Computed values

YIn3N4 (P-3m1) / r2SCAN / density 6.57 g/cc / energy above the lowest-energy combination of other phases 60 meV per atom / atomisation energy per atom 4.31 eV atom⁻¹ / density of states at the Fermi level 0.17 per eV per atom
Nb12CrGa5C6 (P-62m) / r2SCAN / density 7.56 g/cc / energy above the lowest-energy combination of other phases 50 meV per atom / atomisation energy per atom 6.39 eV atom⁻¹ / density of states at the Fermi level 0.40 per eV per atom
AlSbO4 (P-421m) / diffusion Monte Carlo on cohesion (with LDA's fixed nodes) / diffusion Monte Carlo cohesive energy 5.35 eV atom⁻¹
CaNb4Pd2 (I4/mmm) / r2SCAN / magnetic moment 0.00 Bohr magnetons per atom
LaMnNiSi2 (P4/nmm) / r2SCAN / G 68 GPa / elastic modulus 168 GPa
tetragonal NiZrN<sub>2</sub> (I4<sub>1</sub>/amd) / r2SCAN / largest site-resolved magnetic moment 1.42 μ_B / saturation magnetization 0.00 T / E(lowest non-FM order) − E(FM) -223.5 meV per magnetic atom
tetragonal Ba<sub>3</sub>Fe<sub>2</sub>Sc<sub>2</sub>P<sub>2</sub>O<sub>5</sub> (I4/mmm) / r2SCAN / cell volume per atom 17.0 A^3/atom
rhombohedral Mn<sub>2</sub>FeSbO<sub>6</sub> (R3), transition: Curie / HSE06 fit to orders / MFA Curie temperature from a fit to magnetic orderings calculated with HSE06 359 K / Curie-Weiss temperature from HSE06 energy mapping -473 K; vs lab value: Mn2FeSbO6 (P21/c): Curie-Weiss temperature -180 K (roughly, fitted between 300 and 500 K, from the magnetic susceptibility, on a polycrystal)
orthorhombic PbCuO<sub>2</sub> (Imma) / a study of an altermagnet's splitting in HSE06 (with r2SCAN's k-mesh correction) (remark: from a coarse k-mesh) / HSE06 mean altermagnetic band splitting 0.044 eV
AlV2O4 (Imma) / HSE06 / HSE06 mean altermagnetic band splitting 0.047 eV
InAlSb2 (P-4m2) / DD-r2SCANH with spin-orbit coupling / DD-r²SCANH E<sub>g</sub>(min. direct) − E<sub>g</sub>(fundamental) 0.02 eV
tetragonal NiPd<sub>2</sub>F<sub>6</sub> (P4<sub>2</sub>/mnm) / r2SCAN+U / magnetic moment 0.00 Bohr magnetons per atom
Tb2Mo2Fe15 (R-3m) / r2SCAN / G 72 GPa / elastic modulus 184 GPa
tetragonal AuInHfO<sub>5</sub> (P42<sub>1</sub>2) / r2SCAN+rVV10 / ΔE<sub>f</sub> -2.00 eV atom⁻¹
trigonal ZnGaAlAs<sub>2</sub>S (P3m1) / HSE06 / theoretical VBM–CBM gap 1.68 eV
PbTi13N13 (P4/nmm) / r2SCAN / cell volume per atom 10.7 A^3/atom
Fe9BeAl17 (I4mm), (110) surface / r2SCAN / γ<sub>surf</sub> 1.51 J/m^2
(11-20)-oriented hexagonal HfTa<sub>2</sub>W<sub>2</sub>B<sub>4</sub>C<sub>3</sub> surface (P-6m2) / PBEsol / γ<sub>surf</sub> 3.60 J/m^2
monoclinic Ga<sub>3</sub>TiO<sub>6</sub> (C2/m) / r2SCAN+U+rVV10 / density 4.72 g/cc / energy above the lowest-energy combination of other phases 23 meV per atom
Mg2Zn2SiN4 (Cmc21) / r2SCAN / ΔE<sub>f</sub> -0.75 eV atom⁻¹
Mn3AgAsTe2 (Imm2), (015) face / r2SCAN+rVV10 / γ<sub>surf</sub> 0.47 J/m^2
RhSF (P2/m) / r2SCAN / largest site-resolved magnetic moment 1.08 μ_B / saturation magnetization 0.00 T / absolute DOS spin polarization at E<sub>F</sub> 0.00 % / E(lowest non-FM order) − E(FM) -18.6 meV per magnetic atom
tetragonal V<sub>2</sub>SiO<sub>6</sub> (P4<sub>2</sub>/mnm) / r2SCAN+U / theoretical VBM–CBM gap 1.19 eV
orthorhombic NiF<sub>2</sub> (Pbcn) / r2SCAN+rVV10 / largest site-resolved magnetic moment 1.70 μ_B / saturation magnetization 0.00 T / E(lowest non-FM order) − E(FM) -28 meV per magnetic atom; vs lab value: NiF2 (rutile, P42/mnm): ordered moment 2 μB (for Ni)